Simulation summary

Mo3WN4 (P-6m2) was studied in PBEsol, where its density equals 10.99 g/cm³ and its mean distance to the nearest neighbour equals 2.156 Å.
PdSi (palladium monosilicide) (P213) was studied in PET-MAD-S 1.6 (machine-learned potential), where its lowest optical phonon at the zone centre (negative if imaginary) equals 90.49 cm⁻¹.
VMoN2 (P-3m1) (+2% uniaxial strain along [0001]) was studied in PBEsol, where its calculated band gap equals 0.00 eV.
hcp aluminum (P63/mmc) was studied in PBE, where its volume equals 16.6 Å³/atom. In the lab, Al (Fm-3m) shows a volume of 16.60 Å³/atom (diffraction).
Within B3LYP, PbBaAsI (Pmm2) is found to have a calculated band gap of 1.04 eV.
Within PET-OMat-S (machine-learned potential), HfTiO4 (hafnium titanate) (Pmmm) (+1.5% strain applied along the [010] axis) is found to have a volume of 11.9 Å³/atom.
Within PBEsol, LiAgH2O2 (Pm) (at p = 8 GPa) is found to have a density of states within about 0.2 eV of the Fermi level of 0.043 states/eV per atom.
Within PET-OMat-S (machine-learned potential), WZrTe8 (P422) (remark: without LO-TO splitting) is found to have a highest zone-center phonon frequency of 200 cm-1.
Within rigid-ion Morse (force field), ScAlO3 (scandium aluminate) (R32) (R3-type order, 29% pairs of dissimilar atoms) is found to have a volume of 10.1 Å³/atom. In experiments on ScAlO3 (Pnma), the volume is 9.30 Å³/atom (283 K, diffraction).
NaCl-type indium monotelluride (-0.5% equibiaxial strain in (001)) was studied in r2SCAN, where its lowest optical phonon at the zone centre (negative if imaginary) equals 72.58 cm⁻¹.
Al4CuRu (P4/nmm) (-1% equibiaxial strain in (001)) was studied in PW91, where its volume equals 16.5 Å³/atom.
Within LAK, Nb6TlIn (Pm-3) is found to have a density of states within about 0.2 eV of the Fermi level of 1.313 states/eV per atom.
Within SevenNet-0+D3(BJ) (machine-learned potential), YNbO4 (P-4m2) is found to have a lowest optical phonon at the zone centre (negative if imaginary) of -108.7 cm⁻¹.
Within PBE, Al2Ni (P21/m) (strained +3.38% in shear between [100] and [010]) is found to have a density of states within about 0.2 eV of the Fermi level of 0.444 states/eV per atom, an energy relative to the unstrained cell of 0.919 meV/atom and a shear stress of 0.701 GPa.
Ge5C3 (P-43m) was studied in GFN1-xTB (tight binding), where its bulk modulus equals 121 GPa.
Within r2SCAN, In2Sc5N7 (C2/m) (-1.5% equibiaxial strain in (001)) is found to have a longest distance from N to its first shell of neighbours of 2.329 Å and a strain normal to the (001) plane of 0.844 %.
Within PBE, BiSnCuNi (P3m1) is found to have a density of states within about 0.2 eV of the Fermi level of 0.444 states/eV per atom.
NbMo2N3 (P-3m1) was studied in PBEsol, where its formation energy equals -0.56 eV/atom.
Within PET-OMAD-S+D3(BJ) (machine-learned potential), Cs2Te (cesium telluride) (Fm-3m) is found to have a volume of 52.8 Å³/atom.
HfZrO4 (P-4m2) (-1.5% biaxial strain in the (001) plane) was studied in PBEsol, where its volume equals 10.7 Å³/atom.
Within r2SCAN+D4, LiF (lithium fluoride) (Fm-3m) (-0.8% strain applied along the [001] axis) is found to have a calculated smallest direct gap of 10.73 eV. Experimentally, unstrained LiF (Fm-3m) has a band gap of 14.0 eV.
Sr2CsAsCl2 (P-6m2) was studied in MACE-MPA-0 (machine-learned potential), where its volume equals 35.4 Å³/atom.
Within PET-OMat-S (machine-learned potential), TiW2HfSi4 (Pm) is found to have a formation energy of -0.37 eV/atom.
Mo3NbSe8 (Pmm2) (-2.25% equibiaxial strain in (001)) was studied in r2SCAN+D3(BJ), where its energy relative to the unstrained cell equals 9.053 meV/atom and its mean in-plane stress, positive in tension equals -3.118 GPa.